MACE-MPA-0 (machine-learned potential) gives Mn2Co3RuSn2 (Fmmm) a shear modulus (Hill average) of 79.58 GPa, a Young's modulus (Hill average) of 208.3 GPa, a highest zone-centre vibration of the computed cell of 279.3 cm⁻¹, an energy of mixing from MnCo2Sn and MnRu2Sn in the P4/mmm structure of 32.40 meV/atom, a Poisson's ratio (Hill average) of 0.309 and a longitudinal speed of sound in a polycrystal of 5.585 km/s.
DFT-HSE06 predicts that Ni4Ti (I4/m, #87) has an elastic constant C33 of 250.2 GPa, an elastic constant C44 of 100.5 GPa, a Poisson's ratio (Hill average) of 0.362, a longitudinal speed of sound in a polycrystal of 5.877 km/s, a transverse speed of sound in a polycrystal of 2.736 km/s and an elastic Debye temperature of 409.1 K.
DFT-r2SCAN gives Ba2O6PbZr (Fm-3m, #225) a static dielectric constant of 37.
DFT-PBEsol predicts that AsCa2MgSb (Cmc21, #36) has a formation energy of -1.0 eV/atom.
EAM (force field) predicts that CoCu2Pt6W3 (Cmmm, #65) has a bulk modulus of 193 GPa.
DFT-HSE06 predicts that Cu3Ga (Pm-3m, #221) has a lowest optical phonon at the zone centre (negative if imaginary) of 148.5 cm⁻¹.
PBEsol+SOC predicts that IrMoPtW (Pmmm, #47) has a density of states within about 0.2 eV of the Fermi level of 0.608 states/eV per atom.
DFT-HSE06 gives CSi7 (Pmm2, #25) (+2.4% uniaxial strain along [010]) (remark: doubtful: the run may have ended in a false, metastable or unconverged electronic or spin state) an energy relative to the unstrained cell of 6.560 meV/atom and a uniaxial stress, positive in tension of 4.599 GPa.
optB86b-vdW gives ordered NaCaAs0.75P0.25 (P-43m, #215) an energy of mixing from NaCaP and NaCaAs in the F-43m structure of 1.545 meV/atom.
PET-OMat-S+D3(BJ) (machine-learned potential) gives AlGaS3 (Cc) a volume of 21 Å³/atom.
DFT-r2SCAN gives ReB2-type ruthenium diboride a density of states within about 0.2 eV of the Fermi level of 0.342 states/eV per atom, a Drude plasma energy (mean over directions) of 3.669 eV, a Drude plasma energy (in the basal plane) of 2.099 eV, a Drude plasma energy (along c) of 5.619 eV, a resistivity times mean free path, ρλ (mean over directions) of 15.72 10⁻¹⁶ Ω m² and a resistivity times mean free path, ρλ (in the basal plane) of 34.52 10⁻¹⁶ Ω m².
In experiments on unstrained TaNO (C2/m), the optical gap is 2.15 eV (roughly, at an unstated temperature). DD-r²SCANH predicts that TaNO (C2/m) (-2.4% biaxial strain in the (001) plane) has a calculated band gap of 3.7 eV.
PET-MAD-S 1.6 (machine-learned potential) gives BiLi2Rb (R-3m, #166) an elastic constant C44 of 4.30 GPa, a Poisson's ratio (Hill average) of 0.202, a longitudinal speed of sound in a polycrystal of 2.724 km/s, a transverse speed of sound in a polycrystal of 1.664 km/s and an elastic Debye temperature of 172.3 K.
DFT-HSE06 predicts that ordered Y2Mg0.5Zn0.5 (P4/mmm, #123) has a bulk modulus of 47 GPa.
DFT-r2SCAN predicts that FeO3Sc (Amm2, #38) (on the lattice of TiFeO3) has a magnetic moment of 1.0 μB/atom.
As measured, unstrained SiC (R3m) has a volume of 10.35 Å³/atom (diffraction). AM05 gives 4H-silicon carbide (-1.5% biaxial strain in the (10-10) plane) a volume of 10 Å³/atom.
r²SCAN+SOC predicts that Au3Hf2Pd (P4mm, #99) has a density of states within about 0.4 eV of the Fermi level of 0.264 states/eV per atom.
DFT-PBEsol predicts that monoclinic barium bismuthate (C2/m, #12) (-1% biaxial strain in the (001) plane) has a lowest optical phonon at the zone centre (negative if imaginary) of 59.17 cm⁻¹.
MS-B86bl gives Pd7Zn (I4/mmm, #139) a density of states within about 0.2 eV of the Fermi level of 1.224 states/eV per atom.
PBEsol+DMFT predicts that inverse Heusler Fe2GaNi has a largest lasting moment of a d shell in the paramagnet of 2.419 μB and a largest instantaneous moment of a d shell of 2.672 μB.
HSE06+D3(BJ) predicts that Hf3S5Se (Cm, #8) has a volume of 22 Å³/atom.
DFT-PBEsol gives Ni2CuGa3 (P-3m1) an elastic constant C33 of 260.2 GPa, an elastic constant C44 of 37.74 GPa, a Poisson's ratio (Hill average) of 0.379, a longitudinal speed of sound in a polycrystal of 4.918 km/s, a transverse speed of sound in a polycrystal of 2.174 km/s and an elastic Debye temperature of 317.4 K.
MACE-MPA-0 (machine-learned potential) predicts that FeIr2Mg3 (P4/mmm, #123) (remark: not the ground state) has a volume of 15 Å³/atom.
DFT-PBEsol gives C2Ge3Ta2Zr3 (Fmmm, #69) a density of states within about 0.4 eV of the Fermi level of 0.738 states/eV per atom, a shear modulus (Hill average) of 38.94 GPa, a Young's modulus (Hill average) of 106.7 GPa, a highest zone-centre vibration of the computed cell of 633.0 cm⁻¹, a Poisson's ratio (Hill average) of 0.370 and a longitudinal speed of sound in a polycrystal of 4.585 km/s.